First-principles data

formula & symmetry & system & functional & remark & result & measured \\
\hline
ordered HgS$_{0.8}$Te$_{0.2}$ & I$\bar{4}$m2 & As substitutional on S (site 2 of 2), 12.5% As-doped & rSCAN & - & calculated energy gap between occupied and unoccupied states 0.000 eV & - \\
NiCoGeSi$_{3}$ & R3m & - & DFT-PBEsol & - & ΔE$_{f}$ -0.4 eV/atom & - \\
monoclinic AlGaO$_{3}$ & C2/m & (100) face, 17.5 Å slab & DFT (LDA) & - & electron affinity 4.0 eV & - \\
Sn$_{2}$Au & Fm$\bar{3}$m & (111) face, 7.7 Å slab & PET-OMat-S (machine-learned potential) & - & surface formation energy 0.3 J m⁻² & - \\
PdNiLi$_{4}$As$_{4}$ & C2/m & (100) face, 12.6 Å slab & DFT-PBEsol & - & surface formation energy 0.3 J m⁻² & - \\
W$_{3}$TaS$_{8}$ & Cm & 2D sheet, 1 ML & DFT (LDA) & - & work function φ 5.9 eV & - \\
PbSi$_{2}$Ge$_{3}$ & Imm2 & (010) face, 6.1 Å slab & DFT-PBEsol & - & average nearest-neighbor distance 2.474 Å; slab thickness between the outermost nuclei 5.129 Å; shortest interatomic distance d$_{min}$ 2.369 Å & - \\
TiSe & Pnma & (100) face, 12.8 Å slab & DFT (LDA) & - & work function φ 5.0 eV & - \\
MoWSe4 & P-6m2 & neutral W-on-Mo antisite, 24-atom cell & HSE06@PBE & - & calculated max. energy gap near E$_{F}$ 1.366 eV; calculated energy gap between occupied and unoccupied states 1.366 eV & Mo0.5W0.5Se2 (monolayer, P63/mmc): optical gap 1.65 eV (monolayer, 12 K, photoluminescence) \\
NiRuGeSi & P2$_{1}$ & (001) face, 9.3 Å slab & PET-OMat-S (machine-learned potential) & - & surface formation energy 1.8 J m⁻² & - \\
RhLaGe$_{3}$ & I4mm & (100) face, 4.5 Å slab & DFT-r2SCAN & doubtful: it includes the strain energy of another functional's geometry & surface formation energy 1.1 J m⁻² & - \\
ordered Sc$_{0.8}$Al$_{0.2}$N & C2/m & (100) face, 18.0 Å slab & DFT-r2SCAN & doubtful: it includes the strain energy of another functional's geometry & surface formation energy 3.8 J m⁻² & - \\
SnPb$_{2}$S$_{3}$ & P2$_{1}$/m & - & optB86b-vdW & doubtful: it includes the strain energy of another functional's geometry & ΔE$_{f}$ -0.6 eV/atom & - \\
corundum-type Cr$_{2}$O$_{3}$ & - & neutral F interstitial defect, 40-atom supercell & DFT-PBEsol & - & total spin magnetic moment of the cell 1 μ_B; largest local spin magnetic moment μ$_{spin}$ 2.588 μ_B & - \\
Cu & - & slab model of the (001) surface, ca. 7 Å thick & DFT-PBE & - & DOS within ~0.2 eV of E$_{F}$ 0.353 states/eV per atom & - \\
C2 Ga1 V1(11$\bar{2}$0) surface & P6$_3$mc, #186 & 5.0 Å thick layer & DFT-HSE06 & - & calculated E$_{g}$ (direct) 1.155 eV & - \\
monoclinic InSe & C2/m & 2D sheet, 1 ML & DFT (LDA) & - & electron affinity 3.8 eV & InSe (layered, R3m): electron affinity 4.45 eV (few layers) \\
MnP-type NiSi & Pnma & (110) surface, 8.4 Å film & DFT-PBE & - & DOS within ~0.2 eV of E$_{F}$ 0.342 states/eV per atom & - \\
CrB & Cmcm & C substituting for B, 1 in 12 & DFT-r2SCAN & doubtful: it includes the strain energy of another functional's geometry & substitution energy 1.6 eV & - \\
Al2CS & R3m & (11-20) surface, 3.5 Å film & PBE+D2 & - & electron affinity 3.0 eV & - \\
ordered Ge$_{1.5}$Si$_{1.5}$N$_{4}$ & P$\bar{6}$ & neutral Si-on-N antisite (next to 3 Si), 28-atom supercell, elemental reference states & DFT-PBEsol & - & E$_{form}$ 7.3 eV & - \\
Ti2PtNiSi4 & Pm & Bi substituting for Si (site 2 of 4), 6.25% Bi & DFT-PBE & - & a-axis lattice constant 5.519 Å; cell length b 3.662 Å; cell length c 6.090 Å; mean dopant–neighbour distance over the 9 closest atoms 2.845 Å; volumetric strain based on volume per atom 3.435 % & - \\
WSTe & R3m & 2D sheet, 1 ML & vdW-DF & doubtful & electron affinity 3.1 eV & - \\
thortveitite-type Sc$_{2}$Si$_{2}$O$_{7}$ & - & - & DFT-PBE & - & shortest interatomic distance d$_{min}$ 1.624 Å & - \\